{"compound": "Rb2GeF6", "space_group": "P-3m1", "method": "PBEsol", "density [g/cm³]": 4.213, "mean distance to the nearest neighbour [Å]": 2.072, "lattice constant a [Å]": 5.824, "lattice constant c [Å]": 4.798, "mean distance from Rb to its 12 nearest neighbours [Å]": 2.989, "experiment": "a = 5.82, c = 4.79 Å (X-ray diffraction)"}
{"compound": "Y₆P₂Sb₃As", "space_group": "Cm, no. 8", "method": "r2SCAN", "density [g/cm³]": 5.397, "mean distance to the nearest neighbour [Å]": 2.931, "lattice constant a [Å]": 22.04, "lattice constant b [Å]": 4.200, "lattice constant c [Å]": 7.292, "β of the conventional cell [°]": 109.3}
{"compound": "PbGe₄SeSTe₃", "space_group": "Cm, no. 8", "method": "r2SCAN", "density [g/cm³]": 6.064, "mean distance to the nearest neighbour [Å]": 2.711, "lattice constant a [Å]": 34.03, "lattice constant b [Å]": 4.131, "lattice constant c [Å]": 7.785, "β of the conventional cell [°]": 97.06}
{"compound": "Cu₂MgZnP₄O₁₄", "space_group": "C2, no. 5", "method": "HSE06", "density [g/cm³]": 3.922, "mean distance to the nearest neighbour [Å]": 1.601, "lattice constant a [Å]": 9.559, "lattice constant b [Å]": 8.209, "lattice constant c [Å]": 6.700, "β of the conventional cell [°]": 114.6}
{"compound": "Ga₂Mg₃Bi₃", "space_group": "Fmmm, no. 69", "method": "r2SCAN", "density [g/cm³]": 7.027, "mean distance to the nearest neighbour [Å]": 3.132, "lattice constant a [Å]": 8.569, "lattice constant b [Å]": 9.137, "lattice constant c [Å]": 10.13, "mean distance from Bi to its 12 nearest neighbours [Å]": 3.287}
{"compound": "Ga₅PNAs₂Sb", "space_group": "Cm, no. 8", "method": "r2SCAN", "density [g/cm³]": 5.369, "mean distance to the nearest neighbour [Å]": 2.266, "lattice constant a [Å]": 12.87, "lattice constant b [Å]": 3.894, "lattice constant c [Å]": 9.489, "β of the conventional cell [°]": 120.1}
{"compound": "AgHg₂GaSe₂S₂", "space_group": "Fmm2, no. 42", "method": "r2SCAN", "density [g/cm³]": 6.536, "mean distance to the nearest neighbour [Å]": 2.433, "lattice constant a [Å]": 8.412, "lattice constant b [Å]": 8.456, "lattice constant c [Å]": 11.44, "mean distance from Se to its 4 nearest neighbours [Å]": 2.600}
{"compound": "MnFe₃Co₁₀", "space_group": "Pm, no. 6", "method": "PBEsol", "remark": "doubtful", "density [g/cm³]": 9.307, "mean distance to the nearest neighbour [Å]": 2.428, "lattice constant a [Å]": 4.241, "lattice constant b [Å]": 2.443, "lattice constant c [Å]": 14.05, "β of the conventional cell [°]": 95.78}
{"compound": "Cs₂RuF₂I₂Br₂", "space_group": "Fmmm, no. 69", "method": "HSE06", "density [g/cm³]": 4.056, "mean distance to the nearest neighbour [Å]": 2.631, "lattice constant a [Å]": 10.69, "lattice constant b [Å]": 10.64, "lattice constant c [Å]": 11.79, "mean distance from Br to its nearest neighbour [Å]": 2.513}
{"compound": "SbAs₃Se₈", "space_group": "Cm, no. 8", "method": "r²SCAN+D3(BJ)", "density [g/cm³]": 5.311, "mean distance to the nearest neighbour [Å]": 2.416, "lattice constant a [Å]": 15.82, "lattice constant b [Å]": 3.899, "lattice constant c [Å]": 12.04, "β of the conventional cell [°]": 124.5}
{"compound": "KNi₂TeSe", "space_group": "Cmcm, no. 63", "method": "r2SCAN", "density [g/cm³]": 5.477, "mean distance to the nearest neighbour [Å]": 2.596, "lattice constant a [Å]": 5.977, "lattice constant b [Å]": 13.08, "lattice constant c [Å]": 5.630, "mean distance from Te to its 4 nearest neighbours [Å]": 2.515}
{"compound": "PtAg₄Cu₃", "space_group": "Pmmm, no. 47", "method": "r2SCAN", "density [g/cm³]": 11.38, "mean distance to the nearest neighbour [Å]": 2.728, "lattice constant a [Å]": 3.914, "lattice constant b [Å]": 3.943, "lattice constant c [Å]": 7.729, "mean distance from Ag to its 12 nearest neighbours [Å]": 2.763}
{"compound": "TaTiNb5Pd", "space_group": "Immm", "method": "r2SCAN", "density [g/cm³]": 9.580, "mean distance to the nearest neighbour [Å]": 2.824, "mean distance from Ta to its 8 nearest neighbours [Å]": 2.824, "mean distance from Ti to its 8 nearest neighbours [Å]": 2.824}
{"compound": "BiYO3", "space_group": "Pna21", "method": "r2SCAN", "density [g/cm³]": 7.446, "mean distance to the nearest neighbour [Å]": 2.213, "lattice constant a [Å]": 6.182, "lattice constant b [Å]": 5.767, "lattice constant c [Å]": 8.654, "mean distance from Y to its 6 nearest neighbours [Å]": 2.287}
{"compound": "Ru₄CoNi₃Al₈", "space_group": "I4/mmm, no. 139", "method": "r2SCAN", "density [g/cm³]": 7.124, "mean distance to the nearest neighbour [Å]": 2.512, "lattice constant a [Å]": 8.155, "lattice constant c [Å]": 5.995, "mean distance from Co to its 8 nearest neighbours [Å]": 2.497, "mean distance from Ni to its 8 nearest neighbours [Å]": 2.542}
{"compound": "La6In2GaGe", "space_group": "F222", "method": "r2SCAN", "density [g/cm³]": 6.630, "mean distance to the nearest neighbour [Å]": 3.130, "lattice constant a [Å]": 7.343, "lattice constant b [Å]": 9.709, "lattice constant c [Å]": 16.94, "mean distance from Ga to its 8 nearest neighbours [Å]": 3.198}
{"compound": "Hf₅ZrSi₃", "space_group": "Amm2, no. 38", "method": "r2SCAN", "density [g/cm³]": 10.36, "mean distance to the nearest neighbour [Å]": 2.744, "lattice constant a [Å]": 3.732, "lattice constant b [Å]": 12.61, "lattice constant c [Å]": 7.270, "mean distance from Hf to its 11 nearest neighbours [Å]": 3.011}
{"compound": "PdCuAu₃", "space_group": "Cm, no. 8", "method": "r2SCAN", "density [g/cm³]": 15.88, "mean distance to the nearest neighbour [Å]": 2.776, "lattice constant a [Å]": 8.899, "lattice constant b [Å]": 3.969, "lattice constant c [Å]": 6.287, "β of the conventional cell [°]": 134.2}
{"compound": "Ta₂Nb₄Al₇", "space_group": "R-3m, no. 166", "method": "r2SCAN", "density [g/cm³]": 7.263, "mean distance to the nearest neighbour [Å]": 2.634, "lattice constant a [Å]": 5.145, "lattice constant c [Å]": 27.60, "mean distance from Ta to its 8 nearest neighbours [Å]": 2.786, "mean distance from Nb to its 8 nearest neighbours [Å]": 2.945}
{"compound": "tolovkite (IrSbS)", "space_group": "P2₁3, no. 198", "method": "HSE06", "density [g/cm³]": 10.46, "mean distance to the nearest neighbour [Å]": 2.463, "lattice constant a [Å]": 6.035, "mean distance from S to its 4 nearest neighbours [Å]": 2.460, "experiment": "density 10.45 g/cm³ (pyrite type, 298 K, ordered, X-ray density), a = 6.036 Å (pyrite type, 298 K, ordered)"}
{"compound": "BaSrTl₄S₄", "space_group": "P2/m, no. 10", "method": "r²SCAN+rVV10", "density [g/cm³]": 6.498, "mean distance to the nearest neighbour [Å]": 2.967, "lattice constant a [Å]": 7.472, "lattice constant b [Å]": 4.302, "lattice constant c [Å]": 9.637, "β of the conventional cell [°]": 105.0}
{"compound": "MnFe₇B₈", "space_group": "Cm, no. 8", "method": "PBEsol", "density [g/cm³]": 7.100, "mean distance to the nearest neighbour [Å]": 1.954, "lattice constant a [Å]": 7.950, "lattice constant b [Å]": 5.890, "lattice constant c [Å]": 5.317, "β of the conventional cell [°]": 90.03}
{"compound": "In₂FeCo₉N₃", "space_group": "P-3m1, no. 164", "method": "r2SCAN", "density [g/cm³]": 8.722, "mean distance to the nearest neighbour [Å]": 2.047, "lattice constant a [Å]": 5.368, "lattice constant c [Å]": 6.545, "mean distance from Fe to its 12 nearest neighbours [Å]": 2.640, "mean distance from In to its 12 nearest neighbours [Å]": 2.701}
{"compound": "YbAgIn2", "space_group": "Cmcm", "method": "r2SCAN", "density [g/cm³]": 9.002, "mean distance to the nearest neighbour [Å]": 2.913, "lattice constant a [Å]": 4.649, "mean distance from Ag to its 9 nearest neighbours [Å]": 2.986}
{"compound": "TaIr", "space_group": "Pmma, no. 51", "method": "r2SCAN", "density [g/cm³]": 19.46, "mean distance to the nearest neighbour [Å]": 2.769, "lattice constant a [Å]": 13.81, "lattice constant b [Å]": 2.866, "lattice constant c [Å]": 4.829, "mean distance from Ta to its 12 nearest neighbours [Å]": 2.828, "experiment": "a = 13.661, b = 2.83, c = 4.803 Å (diffraction, on the paper's own axes)"}
{"compound": "KLiSeO4", "space_group": "Imm2", "method": "HSE06", "density [g/cm³]": 2.413, "mean distance to the nearest neighbour [Å]": 1.906, "mean distance from K to its 16 nearest neighbours [Å]": 3.388}
{"compound": "KAgReBrCl₅", "space_group": "P1, no. 1", "method": "r2SCAN", "density [g/cm³]": 3.735, "mean distance to the nearest neighbour [Å]": 2.505, "lattice constant a [Å]": 6.583, "lattice constant b [Å]": 6.750, "lattice constant c [Å]": 6.755, "mean distance from Cl to its nearest neighbour [Å]": 2.368}
{"compound": "Ba₈S₇O", "space_group": "P-3m1, no. 164", "method": "HSE06", "density [g/cm³]": 4.507, "mean distance to the nearest neighbour [Å]": 3.054, "lattice constant a [Å]": 8.653, "lattice constant c [Å]": 7.609, "mean distance from O to its 6 nearest neighbours [Å]": 2.991, "mean distance from S to its 6 nearest neighbours [Å]": 3.163}
{"compound": "Be₃ZnTe₃S", "space_group": "R3m, no. 160", "method": "PBEsol", "density [g/cm³]": 4.942, "mean distance to the nearest neighbour [Å]": 2.296, "lattice constant a [Å]": 7.830, "lattice constant c [Å]": 9.631, "mean distance from Te to its 4 nearest neighbours [Å]": 2.466, "mean distance from S to its 4 nearest neighbours [Å]": 2.228}
{"compound": "Ti₂CoIrAs₂", "space_group": "P-4m2, no. 115", "method": "HSE06", "density [g/cm³]": 8.860, "mean distance to the nearest neighbour [Å]": 2.440, "mean distance from Ir to its 8 nearest neighbours [Å]": 2.523, "mean distance from Co to its 8 nearest neighbours [Å]": 2.424}
{"compound": "Ba2Zn4SiGe3O14", "space_group": "Pm", "method": "r2SCAN", "density [g/cm³]": 4.675, "mean distance to the nearest neighbour [Å]": 1.831, "lattice constant a [Å]": 7.706, "lattice constant b [Å]": 6.679, "lattice constant c [Å]": 7.776, "β of the conventional cell [°]": 116.8}
{"compound": "Ti3Si5Ge", "space_group": "C2", "method": "r2SCAN", "density [g/cm³]": 4.608, "mean distance to the nearest neighbour [Å]": 2.566, "lattice constant a [Å]": 4.737, "lattice constant b [Å]": 8.219, "lattice constant c [Å]": 6.602, "β of the conventional cell [°]": 90.01}